| Crystal | Symmetry | expt. | Method | Result |
|---|---|---|---|---|
| PdBeAs | P4/nmm | - | r²SCAN | mass density 7.46 g cm⁻³; cohesive energy of the solid 3.76 eV per atom; total density of states (TDOS) at E_F 0.321 per eV per atom |
| Ho2CF2 | P-3m1 | - | r²SCAN | mass density 8.84 g cm⁻³; energy relative to competing phases -102 meV/atom |
| ReTeS | F-43m | volume = 21.19 Å³/atom (diffraction) | r²SCAN | mean atomic volume 21.7 Å3/atom |
| NaAlSiO4 | P1 | NaAlSiO4 (nepheline, P63): refractive index = 1.542 (at 589 nm), size of the birefringence = 0.005 (single crystal, at 589 nm) | r2SCAN, on the structure from r2SCAN+rVV10, of the electrons alone, at long wavelengths | refractive index n (r2SCAN) 1.498; birefringence calculated with r²SCAN 0.023 |